compound	symmetry	case	method	remark	result	measured
gallium hafnium nitride Ga₂Hf₅N₃	R3̄m, No. 166	-	r2SCAN	-	net moment 0.0 μB per atom	-
CsHf₂₀C₁₆Sb₈	P3̄m1, No. 164	-	r²SCAN+rVV10	-	mean surface energy of the equilibrium shape 0.54 J/m²; share of the equilibrium shape on its main form of face 75 %; flatness of the equilibrium shape 6.3; elongation of the equilibrium shape 1; sphericity of the equilibrium shape 0.54; formation energy of a 5 nm particle -0.824 eV per atom	-
Ni₆Ge₃Sb	Pmc2₁, No. 26	(010) surface plane	PET-MAD, on structures that it relaxed and DFT didn't	on (010), nearest to Ni	barrier to splitting adsorbed H2 by a learned potential, which relaxed the structures 0.18 eV; transition-state energy for splitting H2 by a learned potential, which relaxed the structures 0.00 eV; energy of H2's fragments side by side by a learned potential, which relaxed the structures -0.87 eV	-
strontium niobium oxide SrNb₂O₄	Pbcm, No. 57	spin-restricted	r2SCAN	-	energy of formation -2.9 eV per atom	-
intermetallic LiPdCuSn	F4̄3m, No. 216	-	r²SCAN+rVV10	-	bulk modulus 109 GPa	-
RbSrCaNF₂	P3m1, No. 156	(011̄2) surface plane	r2SCAN	-	surface energy 0.4 J/m²	-
Ti₃B₈O₆N₈	P2₁, No. 4	-	r2SCAN	-	volume 10 Å³ per atom	-
inverse spinel magnesium ferrite	P4₁22, No. 91	-	r2SCAN	-	bulk modulus 183 GPa	MgFe2O4 (spinel, Fd-3m): bulk modulus 170.5 GPa (300 K, powder XRD equation of state)
CuZrTiO5	P212121	(101) surface	r²SCAN+U+rVV10	-	surface energy 1.2 J/m²	-
molybdenum trisulphide (MoS₃)	P2₁/m, No. 11	(001) surface plane	r²SCAN+rVV10	-	surface energy 0.2 J/m²	-
Mg₅TeSe₃S	R3̄m, No. 166	-	r2SCAN	-	bulk modulus 65 GPa	-
calcium terbium germanide Ca₅Tb₄Ge₁₀	Amm2, No. 38	-	r2SCAN	-	density 5.82 g/cm³; states at Fermi level 0.399 per eV per atom	-
PdAsS	P2₁3, No. 198	-	r2SCAN	-	net moment 0.0 μB per atom	-
manganese iron chromium nitride Mn₅FeCr₆N₁₂	P4/mmm, No. 123	-	r2SCAN	-	volume 9 Å³ per atom	-
intermetallic HfNi₇	Fm3̄m, No. 225	elements: metals	r2SCAN	-	energy of the cheapest swap of two unlike atoms -1.27 eV	-
HfTiSi4	Amm2	(110) surface	r2SCAN	-	surface energy 1.7 J/m²	-
NaLi₂NbSi₄O₁₂	P2/c, No. 13	-	r2SCAN	-	bulk modulus 79 GPa	-
intermetallic MgRu₂Al₂	I4/mmm, No. 139	-	PBEsol	-	computed band gap 0.0 eV	-
sodium copper selenide NaCuSe	P4/nmm, No. 129	-	r2SCAN	-	electronic permittivity by r2SCAN 7.17	-
K₂MgSiO₄	Pca2₁, No. 29	-	r2SCAN	-	energy of formation -2.7 eV per atom	-
zinc beryllium telluride Zn₃BeTe₄	P4̄3m, No. 215	(310) surface plane	r2SCAN	perhaps lowered by a distortion	surface energy 0.5 J/m²	-
La₄W₆O₂₃F	Pc, No. 7	-	HSE06	the magnetic order is undecided	net moment 0.0 μB per atom	-
TiSn2O6	P42/mnm	-	r²SCAN for the defects, against the other code's G0W0 band edges	-	p-type doping limit above G0W0's valence-band top 1.26 eV; n-type doping limit below G0W0's conduction-band bottom -0.36 eV	-
intermetallic NiPtAl₂	Fm3̄m, No. 225	(331) surface plane, spin-restricted	r2SCAN	-	work function 4.7 eV	-